Formula; Space group; expt.; Functional; Remark; Result
BaGa4Se7 (BGSe); Pc, monoclinic; -; GGA-PBE; -; formation energy -0.88 eV/atom
orthorhombic aluminum tungstate; -; -; RPBE; the highest of several in any direction; LO phonon at Γ 1000 cm⁻¹
rock-salt lanthanum nitride; -; volume 18.30 Å³/atom (diffraction); vdW-DF2; -; volume 19.8 Å³/atom
Heusler SnHfNi2; -; a = 6.24 Å (diffraction); vdW-DF2; -; lattice constant a 6.434 Å